hexagonal Ga<sub>2</sub>AlAs<sub>3</sub> [#186]
functional: DFT (PBE)
computed band gap: 0.51 eV

orthorhombic SnGe<sub>9</sub> [#44], -2% biaxial strain in the (100) plane
functional: DFT (PBE)
computed band gap: 0.00 eV
measured: Ge0.9Sn0.1 (alloy, Fd-3m): smallest direct gap 0.53 eV (film, 59 nm, 82 K, photovoltage spectroscopy)

rock salt magnesium oxide, -1.2% biaxial strain in the (001) plane
functional: PBE0@PBE
computed band gap: 7.05 eV
measured: unstrained MgO (Fm-3m): band gap 7.7 eV (direct, optical)

tetragonal CoCu<sub>2</sub>Al [#123]
functional: DFT-LDA
computed band gap: 0.00 eV

trigonal TaSiC<sub>2</sub> [#156], -4.5% uniaxial strain along [11-20], other dimensions held
functional: DFT-LDA
computed band gap: 0.00 eV

Sr2BiTaO6 [R-3]
functional: PBE0
computed band gap: 4.19 eV

rhombohedral Li<sub>2</sub>NbAsO<sub>6</sub> [#146]
functional: HSE06@PBE
computed band gap: 4.80 eV

2H-CuInO2 [P63/mmc]
functional: GW (G0W0@PBEsol)
computed band gap: 1.48 eV

Bi2O2Se [I4/mmm]
functional: DFT-LDA
computed band gap: 0.41 eV

Sb<sub>2</sub>O<sub>2</sub>ClBr, sheet
functional: HSE06 hybrid DFT
computed band gap: 2.72 eV

monoclinic BeCd<sub>4</sub>Se<sub>2</sub>Te<sub>3</sub> [#8]
functional: HSE06@PBE
computed band gap: 1.32 eV

Li3VO4 [Pmn21], at 12 GPa
functional: DFT (PBEsol)
computed band gap: 2.95 eV
measured: Li3VO4 (Pmn21) at ambient pressure: optical gap 3.87 eV (single crystal, UV-visible transmission edge)

rhombohedral In<sub>2</sub>TeSe [#160]
functional: HSE06@PBE
remark: doubtful: the gap is so narrow that the bands may be crossed or inverted
computed band gap: 0.13 eV

beta-Si3N4 [P63/m], started as P63/m
functional: DFT (PBE)
computed band gap: 4.31 eV
measured: Si3N4 (Fd-3m): band gap 5.05 eV

orthorhombic SrPbRu<sub>2</sub>O<sub>6</sub> [#38]
functional: DFT (PBEsol)
computed band gap: 0.00 eV

Na3SbS4 [I-43m], +4.5% shear strain between [001] and [110]
functional: DFT-LDA
computed band gap: 1.65 eV